{"formula": "LuCo₃B₂ (lutetium cobalt boride)", "sg": "P6/mmm", "xc": "r2SCANh", "m_spin(Co) [Bohr magnetons]": 1.16}
{"formula": "rock salt titanium(III) nitride", "sg": "Fm-3m", "xc": "LDA", "magnetization M [μB/atom]": 0.00}
{"formula": "intermetallic CeCoIn₅", "sg": "P4/mmm", "xc": "optB88-vdW", "E_f [eV per atom]": -0.25}
{"formula": "Ti₂CS", "sg": "P6₃/mmc", "xc": "RPBE", "K0 [GPa]": 168, "expt.": "bulk modulus 191 GPa (powder, synchrotron X-ray diffraction in a diamond anvil cell to 47 GPa)"}